{"compound": "TaNb2Rh3", "space_group": "P4/mmm", "method": "HISS", "calculated band gap [eV]": 0.00}
{"compound": "trigonal Fe5In", "space_group": "P-3m1", "method": "optB88-vdW", "calculated band gap [eV]": 0.00}
{"compound": "CaAg2GeS4", "space_group": "I222", "method": "evGW0@r2SCAN", "calculated band gap [eV]": 1.39}
{"compound": "trigonal LiGaTe2", "space_group": "P3m1", "observed": "LiGaTe2 (I-42d): band gap 2.41 eV", "method": "HSE12s", "calculated band gap [eV]": 0.00}
{"compound": "CdTiTeO6", "space_group": "P312", "method": "B3LYP", "calculated band gap [eV]": 3.93}
{"compound": "monoclinic InAlBP3", "space_group": "Cm", "method": "PBEsol", "calculated band gap [eV]": 0.46}
{"compound": "hexagonal CaSn3O4", "space_group": "P-62c", "method": "HSE06", "calculated band gap [eV]": 2.09}
{"compound": "monoclinic CsAgAsCl6", "space_group": "C2", "system": "+1% uniaxial strain along [001]", "method": "HSE03", "calculated band gap [eV]": 0.00}